Computed values

Formula & Symmetry & System & Theory & Remark & Result & expt. \\
\hline
Ba4SrH4(CN2)3 & Pba2 & - & r2SCAN & - & formation energy per atom -0.82 eV per atom & - \\
cubic tin tungstate & - & - & HSE06 & - & theoretical min. direct gap 4.98 eV; theoretical fundamental gap including spin–orbit effects 4.78 eV; crystal density 5.56 g cm⁻³; E$_{compound}$ − E$_{competing}$ phases -1 meV/atom & optical gap 2.91 eV (β, powder, microcubes), band gap 2.6 eV (β, cubic) \\
Fe$_5$Sn$_2$B & No. 140 & - & a learned potential, on slabs that it relaxed and DFT didn't & - & Wulff-averaged surface energy from slabs optimized by a machine learning interatomic potential without DFT relaxation 1.32 J m-2; fractional contribution of the dominant facet family to the Wulff surface area, using MLFF-relaxed rather than DFT-relaxed slabs 41 %; flatness of the equilibrium crystal shape from slabs relaxed with a machine-learning potential rather than DFT 1.06; equilibrium crystal shape (ECS) elongation from MLFF-relaxed slabs without DFT relaxation 1; Wulff shape sphericity (MLIP-relaxed slabs, no DFT relaxation) 0.97 & - \\
Ni(HNO3)(NO3)2 & Pc & - & r2SCAN+U+rVV10 & - & formation energy per atom -0.55 eV per atom & - \\
calcium oxide & No. 194 & - & r2SCAN & - & bulk elastic modulus 113 GPa & CaO (halite, Fm-3m): bulk modulus 111 GPa (static compression) \\
TlBi$_{11}$In$_{20}$O$_{48}$ & No. 5 & - & r2SCANh & - & magnetization M 0.00 μ_B/atom & - \\
antimony telluride & No. 165 & - & r2SCAN+D4 & - & shear elastic modulus 7 GPa; Young's modulus (Y) 19 GPa & Sb2Te3 (R-3m): shear modulus 18 GPa (polycrystal, 300 K, resonant ultrasound), Young's modulus 45 GPa (polycrystal, 300 K, resonant ultrasound) \\
CsBaSb & No. 62 & - & HSE06 & - & theoretical electronic band gap 1.89 eV & - \\
CuGa$_4$As$_3$Te$_2$ & No. 119 & - & r2SCAN+rVV10 & - & crystal density 5.64 g cm⁻³; E$_{compound}$ − E$_{competing}$ phases 15 meV/atom; cohesive energy 3.41 eV per atom & - \\
Ir$_5$PtBeZnAl$_4$ & No. 44 & - & r2SCAN & - & shear elastic modulus 125 GPa; Young's modulus (Y) 321 GPa & - \\
triclinic bismuth tantalate & - & (001) facet & r2SCAN+rVV10 & about 0.5 eV more on a face of like energy & semilocal EA 3.00 eV; E$_{vac}$ − E$_{VBM}$ (semilocal DFT) 6.29 eV & - \\
Bi$_3$AlO$_6$ & No. 9 & - & r2SCANh & - & magnetization M 0.00 μ_B/atom & - \\
Ba2YNbO6 & Fm-3m & - & HSE06 & - & formation energy per atom -3.21 eV per atom & - \\
Bi4Ti3O12 & R-3 & - & r2SCAN & - & V/N 12.1 Å³/atom & Bi4Ti3O12 (Fmmm): volume 12.97 Å³/atom (diffraction) \\
Sb$_7$Te & No. 166 & (10$\bar{1}$7) facet & r2SCAN+rVV10 & - & work function φ 4.62 eV & - \\
Bi$_{24}$Cu$_7$FeO$_{48}$ & No. 5 & - & r2SCAN+U & - & formation energy per atom -1.18 eV per atom & - \\
wurtz-stannite Li$_2$CdGeO$_4$ & - & - & r2SCAN & - & crystal density 4.69 g cm⁻³; E$_{compound}$ − E$_{competing}$ phases -17 meV/atom; cohesive energy 4.35 eV per atom & - \\
Na$_2$Mo$_7$N$_{12}$ & No. 8 & - & r2SCAN & - & V/N 11.5 Å³/atom & - \\
SrIrIn$_4$ & No. 51 & (101) facet & r2SCAN & - & work function φ 3.54 eV & - \\
BaAu3Ga4 & P4/mmm & (001) surface & r2SCAN & - & work function φ 1.61 eV & - \\
CsLa$_{12}$Zn$_6$Ge$_5$AsO$_{13}$ & No. 6 & - & r2SCAN & - & formation energy per atom -2.38 eV per atom & - \\
YSnI$_5$ & No. 12 & - & r2SCAN & - & V/N 45.4 Å³/atom & - \\
UAl3 & I4/mmm & - & r2SCAN & - & crystal density 6.70 g cm⁻³; E$_{compound}$ − E$_{competing}$ phases 209 meV/atom; cohesive energy 4.13 eV per atom; DOS at the Fermi level 0.66 per eV per atom & UAl3 (AuCu3 type, Pm-3m): density 6.8 g/cm³ (X-ray density) \\
ZrNi$_4$Ge$_2$ & No. 136 & (201) facet, NM calculation & LDA & - & work function φ 4.78 eV & - \\
NiPtAl$_2$ & No. 225 & - & r2SCAN & - & formation energy per atom -0.85 eV per atom & - \\
Hf$_{12}$Al$_4$C$_9$ & No. 162 & - & r2SCAN & - & crystal density 10.81 g cm⁻³; E$_{compound}$ − E$_{competing}$ phases 89 meV/atom; cohesive energy 7.21 eV per atom; DOS at the Fermi level 0.23 per eV per atom & - \\
Pt$_5$InSi & No. 123 & - & r2SCAN & - & crystal density 16.56 g cm⁻³; cohesive energy 5.57 eV per atom; DOS at the Fermi level 0.459 per eV per atom & - \\
Li2SrSiO4 & P3121 & - & PBEsol ΔSCF, scaled to measurement & - & estimated position of the lowest-energy 4f–5d absorption of trivalent cerium 3.27 eV & - \\
In$_2$IrO$_6$ & No. 136 & - & r2SCAN & - & maximum on-site magnetic moment 0.38 μ_B; μ$_{0M}$ 0.00 T; energy gain of the FM state over the most stable alternative spin configuration -18 meV per magnetic atom & - \\
CdPt$_4$S$_5$ & No. 119 & - & r2SCAN+rVV10 & - & crystal density 8.95 g cm⁻³; E$_{compound}$ − E$_{competing}$ phases 85 meV/atom; cohesive energy 4.61 eV per atom & - \\
LiIr & No. 194 & face: (0 0 1) & r2SCAN+rVV10 & - & contribution of {0001} to the surface area of the equilibrium crystal shape (ECS) 12 % & - \\
TlTa6S4 & Pmc21 & - & r2SCAN & - & crystal density 10.10 g cm⁻³; E$_{compound}$ − E$_{competing}$ phases 39 meV/atom; cohesive energy 6.36 eV per atom; DOS at the Fermi level 0.35 per eV per atom & - \\